GGA-PBEsol predicts that MgO (space group P3m1, No. 156) has a low-frequency dielectric constant of 6.0. Experimentally, MgO (phase not stated) has a static permittivity of 10 (single crystal, 77 K).
GGA-PBEsol gives BeAl2Te3Se (space group P1, No. 1) (-1.5% uniaxial strain along [100]) a low-frequency dielectric constant of 10.2.
GGA-PBEsol gives Cs2AuAlH6 (space group Cm, No. 8) a low-frequency dielectric constant of 7.6.
GGA-PBEsol predicts that FrScTe2 (space group P6_3/mmc, No. 194) (remark: doubtful) has a low-frequency dielectric constant of 16.7.
GGA-PBEsol predicts that BaSrBi2S5 (space group Cm, No. 8) has a low-frequency dielectric constant of 38.0.
GGA-PBEsol predicts that MgGa2S4 (space group P-42m, No. 111) has a low-frequency dielectric constant of 8.6.
GGA-PBEsol predicts that Fr3Cs3H2Cl4 (space group C2/m, No. 12) has a low-frequency dielectric constant of 7.4.
GGA-PBEsol predicts that ScZn3InO6 (space group R3m, No. 160) has a low-frequency dielectric constant of 12.7.
r²SCAN predicts that MgLa2SnO6 (space group R-3, No. 148) (+0.8% uniaxial strain along [0001]) has a low-frequency dielectric constant of 54.5. Experimentally, unstrained La(Mg0.5Sn0.5)O3 (alloy, P21/c) has a static permittivity of 20.1 (ceramic, microwave frequency).
GGA-PBEsol gives ordered CaCu2Se0.5S1.5 (space group Cm, No. 8) (remark: doubtful) a low-frequency dielectric constant of 14.1.
GGA-PBEsol predicts that chalcopyrite AgGaS2 (space group I-42d) (+1.5% uniaxial strain along [001], other dimensions held) (remark: doubtful) has a low-frequency dielectric constant of 10.5. Experimentally, unstrained AgGaS2 (I-42d) has a static permittivity of 8.41 (average over crystal directions).
GGA-PBEsol predicts that ordered Mg0.4Cd0.6Se (space group I-4m2, No. 119) (+0.5% biaxial strain in the (001) plane) (remark: doubtful) has a low-frequency dielectric constant of 9.3.
GGA-PBEsol gives Ag2SiS3 (space group Cc, No. 9) (at 8 GPa) a low-frequency dielectric constant of 11.6.
r²SCAN predicts that Zn2SSe (space group C2) has a low-frequency dielectric constant of 9.0.
GGA-PBEsol predicts that alpha-quartz GeO2 (space group P3121) (+1.5% biaxial strain in the (0001) plane) has a low-frequency dielectric constant of 6.3. Experimentally, unstrained GeO2 (P42/mnm) has a static permittivity of 14.5 (single crystal, in the basal plane, infrared reflectance).
GGA-PBEsol predicts that CaPdSb2O6 (space group R3) (on the lattice of CaPdBi2O6) (remark: doubtful) has a low-frequency dielectric constant of 19.5.